Calculated properties

AuSn in P6<sub>3</sub>/mmc, no. 194, NiAs-type structure
functional: DFT (PBEsol)
lattice constant a: 4.333 Å
lattice constant c: 5.552 Å
experimental value: a = 4.322, c = 5.523 Å (hP4)

layered hexagonal (held flat) Al0.75Sc0.25N with Si on 6.25% of the cation sites and compensating vacancies on 2.08% of the cation sites, clamped to the wurtzite phase's (0001) plane at -2% biaxial strain, one quasi-random Al32Sc12Si3N48 cell
functional: DFT (PBEsol)
remark: not checked against measurements
lattice constant a: 3.154 Å
lattice constant c: 4.592 Å

polar orthorhombic (Pca21) HfO<sub>2</sub> with Sr on 3.12% of the cation sites and Nb on 6.25% of the cation sites, stress-free, one quasi-random Hf29Nb2SrO64 cell
functional: r2SCAN+rVV10
remark: not checked against measurements
lattice constant a: 5.242 Å
lattice constant b: 5.026 Å
lattice constant c: 5.055 Å

Hf<sub>0.25</sub>Zr<sub>0.75</sub>O<sub>2</sub>:Al (Pca2₁, 6.25% cation-site substitution, 1.56% of O sites vacant for charge balance), stress-free, one quasi-random Zr23Hf7Al2O63 cell
functional: r2SCAN+rVV10
remark: not checked against measurements
lattice constant a: 5.249 Å
lattice constant b: 5.032 Å
lattice constant c: 5.062 Å

perovskite SrZrO3 with 2 Nb for Zr and 1 Sr vacancy in 8 formula units, lowest arrangement found, stress-free, space group P1, pseudocubic axes a ≤ b ≤ c
functional: r2SCAN+rVV10
remark: not checked against measurements
lattice constant a: 4.058 Å
lattice constant b: 4.064 Å
lattice constant c: 4.078 Å
volume per formula unit: 67.25 Å³
mean bond angle at the anions that join octahedra: 159.3 degrees
largest deviation of a cell angle from 90°: 0.2 degrees

polar orthorhombic (Pca21) ZrO<sub>2</sub> with La on 12.5% of the cation sites and W on 6.25% of the cation sites, stress-free, one quasi-random Zr26La4W2O64 cell
functional: DFT (r2SCAN)
remark: not checked against measurements
lattice constant a: 5.374 Å
lattice constant b: 5.153 Å
lattice constant c: 5.172 Å

layered hexagonal (held flat) AlN with Li on 4.17% of the cation sites and Ta on 4.17% of the cation sites, stress-free, one quasi-random Al44Li2Ta2N48 cell
functional: r2SCAN+rVV10
remark: not checked against measurements
lattice constant a: 3.307 Å
lattice constant c: 4.166 Å

Hf<sub>0.25</sub>Zr<sub>0.75</sub>O<sub>2</sub>:Y (Pca2₁, 6.25% cation-site substitution, 1.56% of O sites vacant for charge balance), stress-free, one quasi-random Zr23Hf7Y2O63 cell
functional: DFT (r2SCAN)
lattice constant a: 5.288 Å
lattice constant b: 5.077 Å
lattice constant c: 5.116 Å

Ni<sub>3</sub>Sn<sub>4</sub> in C2/m, no. 12, Ni3Sn4-type structure, axes b < c < a, β = 105°
functional: DFT (PBEsol)
lattice constant a: 12.111 Å
lattice constant b: 4.037 Å
lattice constant c: 5.188 Å
cell angle β: 105.26 degrees
experimental value: a = 12.214, b = 4.06, c = 5.219 Å (diffraction, on the paper's own axes)

polar orthorhombic (Pca21) HfO<sub>2</sub> with Sc on 6.25% of the cation sites and Mo on 3.12% of the cation sites, stress-free, one quasi-random Hf29Sc2MoO64 cell
functional: DFT-LDA
remark: not checked against measurements
lattice constant a: 5.177 Å
lattice constant b: 4.967 Å
lattice constant c: 4.992 Å

Ruddlesden-Popper Sr4Ti3O10 with 2 Hf for Ti in 2 formula units, lowest arrangement found, stress-free, space group P21/c, the ideal Ruddlesden-Popper cell's axes a ≤ b
functional: r2SCAN+rVV10
remark: not checked against measurements; the Ruddlesden-Popper cell can't hold tilts that may lower it; its symmetry isn't settled
lattice constant a: 3.939 Å
lattice constant b: 3.939 Å
lattice constant c: 28.543 Å
volume per formula unit: 221.38 Å³
mean bond angle at the anions that join octahedra: 171.2 degrees

layered hexagonal (held flat) GaN with Li on 8.33% of the cation sites and Hf on 16.7% of the cation sites, stress-free, one quasi-random Ga36Hf8Li4N48 cell
functional: r2SCAN+rVV10
remark: not checked against measurements
lattice constant a: 3.397 Å
lattice constant c: 4.600 Å

zinc blende Al0.67Sc0.33N with Ca on 2.08% of the cation sites and Si on 2.08% of the cation sites, stress-free, one quasi-random Al30Sc16SiCaN48 cell
functional: DFT (r2SCAN)
remark: not checked against measurements
lattice constant a: 4.550 Å

cation-deficient rocksalt ZnO with 8.33% Sc and 4.17% compensating vacancies on the cation sublattice, stress-free, one quasi-random Zn42Sc4O48 cell
functional: r2SCAN+rVV10
lattice constant a: 4.268 Å

BaZrO<sub>3</sub> perovskite (1 Ba_Zr + 1 O vacancy per 8 f.u.), lowest arrangement found, stress-free, space group P1, pseudocubic axes a ≤ b ≤ c
functional: DFT-LDA
remark: not checked against measurements
lattice constant a: 4.152 Å
lattice constant b: 4.184 Å
lattice constant c: 4.188 Å
volume per formula unit: 72.74 Å³
mean bond angle at the anions that join octahedra: 165.0 degrees
largest deviation of a cell angle from 90°: 0.4 degrees

zb-GaN:Li,Zr with Li on 8.33% and Zr on 16.7% of cation sites, stress-free, one quasi-random Ga36Zr8Li4N48 cell
functional: r2SCAN+rVV10
remark: not checked against measurements
lattice constant a: 4.580 Å

zinc blende AlN with Be on 8.33% of the cation sites and Hf on 8.33% of the cation sites, stress-free, one quasi-random Al40Be4Hf4N48 cell
functional: DFT (r2SCAN)
remark: not checked against measurements
lattice constant a: 4.392 Å

zb-AlN:Be,Ge with Be on 4.17% and Ge on 4.17% of cation sites, stress-free, one quasi-random Al44Be2Ge2N48 cell
functional: DFT (PBEsol)
remark: not checked against measurements
lattice constant a: 4.365 Å

(110)-oriented BaTiO<sub>3</sub>/BaZrO<sub>3</sub> perovskite superlattice, 2 and 2 cation planes in turn, stress-free, space group Pma2, pseudocubic axes a ≤ b
functional: DFT-LDA
remark: not checked against measurements
lattice constant a: 4.028 Å
lattice constant b: 4.028 Å
lattice constant c: 4.115 Å
volume per formula unit: 66.78 Å³
mean bond angle at the anions that join octahedra: 175.6 degrees
largest deviation of a cell angle from 90°: 0.1 degrees

(10-10)-plane 180° domain wall of wz-Al<sub>0.667</sub>Ca<sub>0.167</sub>Hf<sub>0.167</sub>N, the zigzag inversion boundary IDB*, one random arrangement of 216 sites
functional: r2SCAN+rVV10
lattice constant a (of a single domain): 3.314 Å
lattice constant c (of a single domain): 5.078 Å

titanium aluminide in P4/mmm, no. 123, L10 structure
functional: DFT (r2SCAN)
lattice constant a: 3.975 Å
lattice constant c: 4.062 Å

polar o-Hf<sub>0.5</sub>Zr<sub>0.5</sub>O<sub>2</sub> co-doped with cation-site Y (3.12%) and anion-site F (1.56%), stress-free, one quasi-random Zr16Hf15YO63F cell
functional: hybrid DFT (HSE06)
remark: not checked against measurements
lattice constant a: 5.265 Å
lattice constant b: 5.056 Å
lattice constant c: 5.085 Å

rutile TiO<sub>2</sub> codoped with 1 Y_Ti and 1 P_Ti per 16 f.u., lowest arrangement found, stress-free, space group P1, the ideal rutile cell's axes a ≤ b
functional: DFT (PBEsol)
remark: not checked against measurements; the rutile cell can't hold a distortion that may lower it
lattice constant a: 4.645 Å
lattice constant b: 4.667 Å
lattice constant c: 2.963 Å
volume per formula unit: 32.10 Å³
largest deviation of a cell angle from 90°: 0.7 degrees

zb-AlN:Sr,Ti with Sr on 4.17% and Ti on 4.17% of cation sites, stress-free, one quasi-random Al44Sr2Ti2N48 cell
functional: r2SCAN+rVV10
remark: not checked against measurements
lattice constant a: 4.422 Å